We ran RPBE on ZrPd (space group Cmcm) and found that its volume per atom is 20 Å³ per atom.
When tetragonal dimanganese antimonide (space group #129) is calculated with rVV10, the unit-cell parameter a is 3.953 Å and the length of lattice vector c is 6.369 Å. In the lab, Mn2Sb (P4/nmm) shows a = 4.09, c = 6.57 Å (C38 type).
When antifluorite sodium sulfide (space group #225) (r²SCAN-relaxed geometry) is calculated with AFQMC, the energy of cohesion is 3.05 eV atom⁻¹. Experiment gives it a cohesive energy of 2.94 eV per atom (heats of formation).
We ran r²SCANh on hexagonal RbSc(SeO3)2 (space group #186) and found that its volume per atom is 17 Å³ per atom. Experimentally, it has a volume of 16.57 Å³/atom (298 K, diffraction).
When bixbyite indium oxide is calculated with rVV10, the unit-cell parameter a is 10.323 Å. Measurements on In2O3 (Ia-3) find a = 10.118 Å (bulk).
When aluminum (Al) is calculated with revPBE, the longitudinal sound velocity is 6.57 km/s, the transverse elastic wave velocity is 3.31 km/s and the Debye temperature is 432 K. Experiment gives Al (Fm-3m) a longitudinal speed of sound of 6.35 km/s (commercial-purity 2S-O), a transverse speed of sound of 3.08 km/s (293 K, isotropic solid) and a Debye temperature of 375 K.
When kesterite Cu2ZnGeS4 (space group I-4) is calculated with PBE0, the unit-cell parameter a is 5.352 Å and the length of lattice vector c is 10.548 Å. When it is measured, a = 5.342, c = 10.51 Å (X-ray diffraction).
We ran vdW-DF-cx on rock-salt YS (space group Fm-3m) and found that its unit-cell parameter a is 5.476 Å. Experimentally, it has a = 5.496 Å (cubic).